Simulation summary

[r²SCAN+rVV10] 1T-germanium disulfide, no spin: volume per atom = 19.8 Å3/atom; vs measured: GeS2 (I-42d): volume = 22.88 Å³/atom (diffraction)
[r²SCAN+rVV10] SnPtO (R-3m): volume per atom = 19.2 Å3/atom